Computed values

| compound | space group | case | functional | remark | result | experimental value |
|---|---|---|---|---|---|---|
| RbSnInCl6 | P312, trigonal | (11-20) surface, 7.0 Å slab | HISS | - | calculated electronic band gap 5.07 eV | - |
| Nb3Rh | Fm-3m, cubic | - | r²SCAN | - | volume per atom 16.7 A^3/atom | Nb3Rh (Pm-3n): volume = 16.73 Å³/atom (diffraction) |
| TaMoN | P4/nmm, tetragonal | Re at the Ta position (Re_{Ta}), 1 out of 8 | r²SCAN | - | lattice constant a 3.069 angstrom; c 7.808 angstrom; mean dopant-site bond length (CN = 5) 2.191 angstrom; volume change per atom -0.582 % | - |
| In5P2As2Sb | Cm | (010) surface, 6.5 Å film | PBEsol+D3 | - | IP 4.92 eV | - |
| Ba2Cu3Se2O2 | I4/mmm, tetragonal | (100) surface, 8.0 Å slab | r²SCAN | doubtful | electronic density of states near the Fermi level (within about 0.2 eV) 0.239 states/eV per atom | - |
| CrMnSe4 | P2/m, monoclinic | ultrathin sheet, 1L | HISS | - | total magnetic moment per atom 0.89 Bohr magnetons per atom | - |
| Sr2MnO3Cl | P4/nmm, tetragonal | - | PET-OMat-S (machine-learned potential) | - | volume per atom 16.4 A^3/atom | volume = 15.54 Å³/atom (diffraction) |
| SrCuGa2Al | I-4m2, tetragonal | (100) surface, 4.2 Å slab | MS-B86bl | doubtful: it includes the strain energy of another functional's geometry | surface formation energy 0.91 J/m^2 | - |
| Mo4ReS5Se5 | P1, triclinic | Cl at the Se position (Cl_{Se}) (site 4 of 5), 1 out of 10 | r2SCAN+D3(BJ) | - | lattice constant a 3.251 angstrom; unit-cell edge length b 6.588 angstrom; c 14.06 angstrom; mean dopant-site bond length (CN = 3) 2.480 angstrom; volume change per atom -0.126 % | - |
| Ba2SrMg3O6 | C2 | - | mBEEF | - | alloy formation enthalpy from the P3121 parent compounds BaMgO2 and SrMgO2 3.409 meV per atom | - |
| Hg4Zn3Se2Te5 | Cm | In substituting for Hg (site 3 of 4), 1 in 12 | PET-OMat-S (machine-learned potential) | - | energy of substitution -0.48 eV | - |
| Al2Ga3P4As | Cm, monoclinic | - | GGA-PBEsol | doubtful: it relaxed to a cell whose proportions differ from the given one's by over 8% | volume per atom 20.7 A^3/atom | - |
| NaCoF3 | Pnma, orthorhombic | (100) surface, 5.6 Å slab | HSE | not the ground state | maximum local spin moment 2.666 μ_B | - |
| Ta2Nb5 | R-3m, rhombohedral | (0001) surface, 6.6 Å slab | r2SCAN+SOC | - | electronic density of states near the Fermi level (within about 0.2 eV) 1.072 states/eV per atom | - |
| Ta2Nb9 | C2/m | neutral Nb vacancy (site 3 of 5), 33-atom cell | r²SCAN | - | electronic density of states near the Fermi level (within about 0.4 eV) 1.303 states/eV per atom | - |
| TaFeTe2 | P3m1, trigonal | ultrathin sheet, 3 monolayers | TASK | doubtful | work function 3.82 eV | - |
| Ni2ZrSnO6 | R3, rhombohedral | - | GAM | not the ground state | calculated largest energy gap near the Fermi level 0.855 eV; calculated energy of the lowest unoccupied state relative to the highest occupied state 0.855 eV | - |
| Pd2Cd3In3 | Amm2, orthorhombic | - | AM05 | - | electronic density of states near the Fermi level (within about 0.4 eV) 0.310 states/eV per atom | - |
| BaVO2H | P4/mmm, tetragonal | - | HISS | - | maximum local spin moment 1.607 μ_B | - |
| TiW6 | R-3m, rhombohedral | - | optB88-vdW | - | electronic density of states near the Fermi level (within about 0.4 eV) 0.470 states/eV per atom | - |
| Rb2AgCoCl6 | P-3m1, trigonal | - | r²SCAN | - | electron band mass 1.95 m_0 | - |
| pyrite-type MgTe2 | Pa-3, cubic | - | r²SCAN | - | volume per atom 29.6 A^3/atom | volume = 28.89 Å³/atom (diffraction) |
| FeGaAl | I4mm, tetragonal | - | GGA-PBEsol | - | ΔE_f -0.27 eV atom⁻¹ | - |
| Ti4W4Co4Ni3Pt | Immm, orthorhombic | - | r²SCAN | - | density 12.07 g cm⁻³; avg. NN distance r_NN 2.562 angstrom; lattice constant a 7.247 angstrom; unit-cell edge length b 7.454 angstrom; c 7.813 angstrom; mean Pt–neighbor distance (12 nearest neighbors) 2.691 angstrom | - |